Simulation summary

Crystal & Symmetry & Theory & max. ΔG$_{pbx}$ (pH 13, −0.7 to 0.7 V) [eV per atom] \\
\hline
AgSbTe2 & R-3m & a Pourbaix diagram (r2SCAN+rVV10, with tabulated energies of ions and oxides) & 1.17 \\
PbCdSe$_2$ & Pnma, no. 62 & a Pourbaix diagram (r2SCAN+rVV10, with tabulated energies of ions and oxides) & 0.66 \\